Calculated properties

Q: What does r2SCAN+rVV10 give for MoSeTe (space group Pm, No. 6) (remark: doubtful: it includes the strain energy of another functional's geometry)?
A: The formation energy is -0.4 eV per atom.

Task: estimate the SCAN result for an ultrathin sheet of HfPtSe2Te2 (remark: doubtful: it includes the strain energy of another functional's geometry).
Answer: formation energy -0.8 eV per atom

Q: What does DFT (PBEsol) give for CsTlI2 (space group P-3m1, No. 164)?
A: The formation energy is -1.2 eV per atom.

Task: estimate the DFT (PBE) result for Ti2Pd3 (space group Cmcm, No. 63).
Answer: formation energy -0.6 eV per atom

Task: estimate the DFT (PBE) result for Hf2TaNbC4 (space group Imma, No. 74) (Imma order with 62% unlike pairs).
Answer: formation energy -0.8 eV per atom

Task: estimate the DFT (r2SCAN) result for HfTi3O8 (space group P2/c, No. 13) (P2/c order with 50% unlike pairs) (remark: doubtful: it includes the strain energy of another functional's geometry).
Answer: formation energy -3.5 eV per atom

Task: estimate the DFT (PBE) result for TaNbB2 (space group R-3m).
Answer: formation energy -0.6 eV per atom

Task: estimate the MACE-MPA-0 (machine-learned potential) result for GaAlAsSb (space group Pmm2).
Answer: formation energy -0.3 eV per atom

Q: What does PET-OMat-S (machine-learned potential) give for Ta3WSi8 (space group C2, No. 5) (remark: doubtful)?
A: The formation energy is -0.2 eV per atom.

Task: estimate the DFT (r2SCAN) result for Al8C5 (space group R-3m, No. 166).
Answer: formation energy 0.1 eV per atom

When YTaO4 (M' monoclinic, P2/c) is measured, the formation enthalpy is -2067 kJ/mol (powder, 298 K, oxide melt solution calorimetry with literature oxide enthalpies).
Q: What does WC give for yttrium orthotantalate (space group Cmmm, No. 65)?
A: The formation energy is -3.2 eV per atom.

Task: estimate the DFT (PBE) result for NdV6Ge5Si (space group Cmcm, No. 63).
Answer: formation energy -0.4 eV per atom

As measured, SnO (P4/nmm) has a formation enthalpy of -68.4 kcal/mol (single crystal, 298 K).
Q: What does SevenNet-0 (machine-learned potential) give for tin(II) oxide (space group Pmn21, No. 31) (remark: doubtful: it includes the strain energy of another functional's geometry)?
A: The formation energy is -1.2 eV per atom.

Task: estimate the DFT (r2SCAN) result for defect chalcopyrite zinc gallium sulfide.
Answer: formation energy -0.9 eV per atom

Task: estimate the r2SCAN+D4 result for In3GaP4 (space group R3m, No. 160) (remark: doubtful: it includes the strain energy of another functional's geometry).
Answer: formation energy -0.4 eV per atom

Task: estimate the rVV10 result for Sr2TiSnO6 (space group P4/mmm, No. 123).
Answer: formation energy -2.9 eV per atom

Task: estimate the PBE+D3(BJ) result for Mo2SSe3 (space group P-3m1, No. 164) (P-3m1 order with 5% unlike pairs).
Answer: formation energy -0.8 eV per atom

Task: estimate the LAK result for PdPtGe (space group Amm2, No. 38) (remark: doubtful: it includes the strain energy of another functional's geometry).
Answer: formation energy -0.4 eV per atom

Task: estimate the DFT (PBEsol) result for Pb2SeTe (space group R-3m, No. 166).
Answer: formation energy -0.4 eV per atom

Q: What does PET-OMat-S (machine-learned potential) give for Hf2ZrC3 (space group I4/mmm, No. 139)?
A: The formation energy is -1.0 eV per atom.

Task: estimate the DFT (r2SCAN) result for ZnPtAgGa (space group F-43m, No. 216) (remark: doubtful: it includes the strain energy of another functional's geometry).
Answer: formation energy -0.1 eV per atom

Task: estimate the PET-OMat-S (machine-learned potential) result for InBAsSb (space group R3m, No. 160).
Answer: formation energy 0.2 eV per atom

Q: What does DFT (PBEsol) give for Sr2ZrRuO6 (space group P4/mmm, No. 123) (remark: doubtful: it includes the strain energy of another functional's geometry)?
A: The formation energy is -2.6 eV per atom.

Measurements on CoSi (FeSi type, P213) find a formation enthalpy of -24 kcal/mol.
Task: estimate the SevenNet-l3i5 (machine-learned potential) result for CsCl-type CoSi (space group Pm-3m).
Answer: formation energy -0.4 eV per atom